Simulation summary

Formula; Space group; Case; experiment; Theory; Result
SrSe; Fm-3m; on the lattice of CaSe; -; r²SCAN; me* 0.35 mₑ
cubic perovskite BaLiF3; -; +1% axial strain in the [001] direction; -; GGA-PBEsol; "strain energy 0.303 meV atom⁻¹; uniaxial stress σ (positive in tension) 1.129 GPa"
ZB GaAs; -; at 3 gigapascals; GaAs (zincblende, F-43m) at ambient pressure: band gap 1.43 eV; GW (G0W0@LDA); theoretical lowest direct bandgap 1.323 eV
Nb3Ta; P4/mmm, No. 123; -; -; r²SCAN; K0 183 GPa
Ca3NSb; Pm-3m; -; -; HSE; theoretical lowest direct bandgap 1.107 eV
PtS; P4_2/mmc, No. 131; -0.75% axial strain in the [001] direction; unstrained PtS (P42/mmc): optical gap 0.8 eV (300 K, direct); GGA-PBEsol; theoretical electronic band gap 0.6 eV
SnAuLa; P6_3mc, No. 186; -; a = 4.738, c = 7.863 Å (LiGaGe-type hexagonal, single crystal, 296 K, single-crystal XRD); GGA-PBEsol; "ρ 9.965 g/cc; mean nearest-neighbour (NN) spacing 2.921 Å; lattice constant a 4.752 Å; cell length c 7.747 Å; avg. NN distance at the La site (14 neighbors) 3.442 Å"
HgCdTe2; P-4m2, No. 115; -; -; GGA-PBE; V/N 37 Å3/atom